{"formula": "CaMg2Zn2Ga2", "sg": "R-3m", "xc": "r²SCAN", "resistivity times mean free path along worst axis [×10⁻¹⁶ Ω m²]": 31.2}
{"formula": "potassium thallium titanium chloride (K₂TlTiCl₆)", "sg": "P-1, No. 2", "xc": "HSE", "sizes of the largest moments within atomic spheres (Ti) [μB]": 0.82}
{"formula": "intermetallic LaNiGa₂", "sg": "R-3m, No. 166", "xc": "r²SCAN", "energy of formation [eV per atom]": -0.61}
{"formula": "lithium indium chloride (LiIn₃Cl₄)", "sg": "Pmn2₁, No. 31", "xc": "r²SCAN+rVV10", "energy of formation [eV per atom]": -1.25}
{"formula": "CuNi₂TeO₆", "sg": "P1, No. 1", "xc": "r²SCAN+U", "mean Bader charge (Cu) [e]": 1.29, "mean Bader charge (Ni) [e]": 1.34, "mean Bader charge (Te) [e]": 3.36, "mean Bader charge (O) [e]": -1.22}
{"formula": "ZrNbNiP", "sg": "P21/m", "xc": "r²SCAN", "interband ε2 (3 eV)": 17, "interband ε2 (5 eV)": 12}
{"formula": "ruthenium tin sulfide (Ru₃Sn₂S₂)", "sg": "R-3m, No. 166", "xc": "r²SCAN", "mean Bader basin volume (Ru) [Å³]": 16.2, "mean Bader basin volume (Sn) [Å³]": 18.5, "mean Bader basin volume (S) [Å³]": 18.8}
{"formula": "Ir3Te8", "sg": "R-3", "xc": "r²SCAN+rVV10", "plasma frequency [eV]": 2.43, "rms Fermi velocity [×10⁵ m/s]": 4.17, "resistivity times mean free path [×10⁻¹⁶ Ω m²]": 36.6, "lowest plasma frequency [eV]": 1.66, "highest plasma frequency [eV]": 2.73, "resistivity times mean free path along best axis [×10⁻¹⁶ Ω m²]": 29.6}
{"formula": "intermetallic TbAl₃", "sg": "R-3m, No. 166", "xc": "r²SCAN", "mean interband ε2 from 800 to 2500 nm": 41}
{"formula": "calcium lead tin sulfide (Ca₂PbSnS₄)", "sg": "P2/m, No. 10", "xc": "r²SCAN", "electron density of states mass [m_e]": 0.37, "effective density of conduction states at 300 K [per cm³]": 5.6e+18, "distance to the next conduction band [eV]": 0.45, "hole mass [m_e]": 0.38, "hole density of states mass [m_e]": 0.36, "effective density of valence states at 300 K [per cm³]": 5.5e+18}
{"formula": "strontium hafnium nitride (SrHf₃N₄)", "sg": "P6₃/mmc, No. 194", "xc": "r²SCAN", "wavelength (dip in reflectance) [nm]": 450, "reflectance (dip in reflectance) [%]": 9}
{"formula": "ramsdellite TiO₂", "sg": "Pnma, No. 62", "observed": "TiO2 (I41/amd): quadrupole coupling = 4.79 MHz (for Ti, for ⁴⁹Ti, at room temperature, by nuclear magnetic resonance, on a powder); TiO2 (P42/mnm): field gradient asymmetry = 0.19 (for Ti, at room temperature, by nuclear magnetic resonance, on a powder)", "xc": "r²SCAN", "field gradient Vzz (Ti) [×10²¹ V/m²]": -2.47, "field gradient's asymmetry (Ti)": 0.77, "quadrupole coupling size (Ti) [MHz]": 14.7, "highest NQR line (Ti) [MHz]": 2.96}
{"formula": "Ti2Ta3Nb2", "sg": "C2/m", "xc": "r²SCAN", "colour CIELAB (L*)": 74, "colour CIELAB (a*)": 7, "colour CIELAB (b*)": -2, "colour CIELAB (C*)": 7}
{"formula": "potassium chromium tin telluride (KCrSnTe₃)", "sg": "P2₁/m, No. 11", "xc": "r²SCAN+rVV10", "net moment [μB per atom]": 0.00}
{"formula": "intermetallic MgTaPd₄", "sg": "C2/m, No. 12", "xc": "r²SCAN", "plasma frequency [eV]": 4.74, "rms Fermi velocity [×10⁵ m/s]": 5.24, "resistivity times mean free path [×10⁻¹⁶ Ω m²]": 12.2, "lowest plasma frequency [eV]": 3.71, "highest plasma frequency [eV]": 6.14, "resistivity times mean free path along best axis [×10⁻¹⁶ Ω m²]": 7.36}
{"formula": "Mg14MnVO16", "sg": "P4/mmm", "xc": "r²SCAN+U", "energy of formation [eV per atom]": -2.91}